DFT results

formula  space group  case  functional  remark  result  measured
cubic palladium monosilicide  P2₁3  Ga on the Si site (GaSi), 1 of 16 replaced  DFT-PBE  -  ΔE_sub -0.65 eV  -
(010) orthorhombic Fe₃Co surface  Immm  4.0 Å slab  DFT (LDA)  -  magnetic moment per atom 2.53 μB per atom  -
(010) orthorhombic ordered Ga₀.₅Al₀.₅Sb surface  Pmc2₁  7.5 Å slab  HSE06@PBE  -  IP 5.00 eV  -
(112̄0) α-nickel monosulfide surface  -  6.8 Å slab  DFT (r2SCAN)  doubtful: it includes the strain energy of another functional's geometry  surface energy 0.28 J m⁻²  -
orthorhombic ordered W₀.₅Mo₀.₅S₀.₅Se₁.₅  Pmn2₁  2D form, thickness of 4 layers  r²SCAN+D3(BJ)  doubtful  IP 4.38 eV  -
zinc-blende boron monophosphide  -  -  hybrid DFT (HSE06)  -  calculated E_gap 2.00 eV  band gap 2.2 eV (powder, optical spectroscopy)
GeSi2  P3m1  -  HSE06@PBE  -  calculated E_gap 1.10 eV  -
(100) tetragonal Zr₃Ga₂ surface  P4/mbm  14.5 Å slab  DFT (LDA)  -  electronic DOS in a window of about ±0.2 eV centered on the Fermi energy 1.218 states/eV per atom  -
rhombohedral GST-124  R3̄m  -  PW91  doubtful: it includes the strain energy of another functional's geometry  ΔEf 0.03 eV per atom  formation enthalpy -79.14 kJ/mol (layered tetradymite-like, 298 K, silver-saturated, extrapolated from 455-505 K, EMF of galvanic cells)
Mg3ZnGe2O8  P-3m1  -  DFT-PBEsol  -  cell volume per atom 11.0 Å^3/atom  -
CuInS2  P63/mmc  -  DFT (r2SCAN)  -  cell volume per atom 22.8 Å^3/atom  CuInS2 (I-42d): volume 21.04 Å³/atom (diffraction)
tetragonal BeCdSn₂P₄  I4̄  -  DFT (r2SCAN)  -  cell volume per atom 22.5 Å^3/atom  -